DFT results

Formula	Symmetry	measured	Method	Remark	Result
C₈H₂₄Cl₂N₄	P2₁/c, No. 14	-	r2SCAN+rVV10	-	calculated minimum direct band gap 5.68 eV
BiCd(BF₄)F₆	P2₁/c, No. 14	-	HSE06	-	calculated minimum direct band gap 4.68 eV; calculated band gap with SOC 4.71 eV; calculated smallest same-k valence-to-conduction gap with SOC 4.71 eV
C₁₈H₃₀CoN₈O₁₀	P-1, No. 2	-	HSE06	-	calculated minimum direct band gap 3.60 eV
Cs₂LiNpBr₆	Fm-3m, No. 225	-	HSE06	-	calculated minimum direct band gap 3.71 eV
LiPdPSe4	I4/mcm	-	r2SCAN	-	calculated minimum direct band gap 1.33 eV
Sr2CdTeO6	P21/c	band gap 3.8 eV (powder, diffuse reflectance)	HSE06	-	calculated minimum direct band gap 3.58 eV; calculated band gap with SOC 3.53 eV; calculated smallest same-k valence-to-conduction gap with SOC 3.58 eV
MgFe2Cr3O8	Cm	-	HSE06	-	calculated minimum direct band gap 2.07 eV
C7H14MnO12	P-1	-	HSE06	-	calculated minimum direct band gap 3.10 eV
BaMoO4	I41/amd	BaMoO4 (scheelite, I41/a): optical gap 4.47 eV (powder, ball-milled 30 min at 850 rpm, crystallite size 27 nm, UV-Vis absorption)	HSE06	-	calculated minimum direct band gap 5.46 eV; calculated band gap with SOC 5.42 eV
BaY₂GeN₄	Cmcm, No. 63	-	r2SCAN	-	calculated minimum direct band gap 1.22 eV
TlBa₃US₆	R-3c, No. 167	-	HSE06	-	calculated minimum direct band gap 2.14 eV
VMoF₆	R-3, No. 148	-	HSE06	-	calculated minimum direct band gap 2.76 eV
Rb₂TlInBr₄	P2/m, No. 10	-	HSE06	-	calculated minimum direct band gap 3.50 eV; calculated band gap with SOC 3.33 eV; calculated smallest same-k valence-to-conduction gap with SOC 3.39 eV
Ba₂CuZn₂P₃	P6₃/mmc, No. 194	-	HSE06	-	calculated minimum direct band gap 0.85 eV; calculated band gap with SOC 0.51 eV; calculated smallest same-k valence-to-conduction gap with SOC 0.84 eV
BaCuO₂Cl	Cmcm, No. 63	-	HSE06	-	calculated minimum direct band gap 3.33 eV; calculated band gap with SOC 2.90 eV
Mn₂HfSe₄	P4₁22, No. 91	-	r2SCAN	-	calculated minimum direct band gap 0.70 eV; calculated band gap with SOC 0.45 eV
Mn(NH₃)₂F₂	C2/m, No. 12	-	HSE06	-	calculated minimum direct band gap 4.89 eV
Ca₃Ga₂As₄	C2/c, No. 15	-	HSE06	-	calculated minimum direct band gap 1.36 eV; calculated band gap with SOC 1.20 eV
K₄Er(P₃O₉)₂Cl·3H₂O	P6₃/m, No. 176	-	HSE06	4f levels left out	calculated minimum direct band gap 6.49 eV
HfNiGe	F-43m, No. 216	-	HSE06	-	calculated minimum direct band gap 1.70 eV; calculated band gap with SOC 0.65 eV; calculated smallest same-k valence-to-conduction gap with SOC 1.49 eV
LiCuPu2O8	Cmmm	-	HSE06	-	calculated minimum direct band gap 0.47 eV
LiCaMnH8	I-4	-	HSE06	-	calculated minimum direct band gap 3.99 eV; calculated band gap with SOC 3.62 eV
Pt₂In₁₄Ga₃O₈F₁₅	R-3, No. 148	-	HSE06	-	calculated minimum direct band gap 3.07 eV; calculated band gap with SOC 3.00 eV; calculated smallest same-k valence-to-conduction gap with SOC 3.04 eV
Rb₆IBr₂Cl₃	C2/m, No. 12	-	r2SCAN+rVV10	-	calculated minimum direct band gap 4.41 eV; calculated band gap with SOC 4.22 eV
C₁₂H₁₁BrN₂O	P-1, No. 2	-	r2SCAN+rVV10	-	calculated minimum direct band gap 2.36 eV
GaPSe4	I-4	-	HSE06	-	calculated minimum direct band gap 2.83 eV; calculated band gap with SOC 2.24 eV
RbCl3	Pnma	-	HSE06	-	calculated minimum direct band gap 4.04 eV; calculated band gap with SOC 3.95 eV
GaGeMoO₆	P4₂nm, No. 102	-	r2SCAN+U	-	calculated minimum direct band gap 2.14 eV
Y2Mo3O12	C2/c	Y2Mo3O12 (phase not stated): optical gap 4.1 eV (undoped, sol-gel sample, absorbs water, optical absorption)	HSE06	-	calculated minimum direct band gap 4.68 eV; calculated band gap with SOC 4.63 eV
MgV2(PO4)2	C2/c	-	HSE06	-	calculated minimum direct band gap 3.19 eV
Li₃CeSc₂Te₆	C2/m, No. 12	-	HSE06	-	calculated minimum direct band gap 1.47 eV
Ba2HoSbO6	Fm-3m	-	HSE06	4f levels left out	calculated minimum direct band gap 5.61 eV; calculated band gap with SOC 5.60 eV; calculated smallest same-k valence-to-conduction gap with SOC 5.60 eV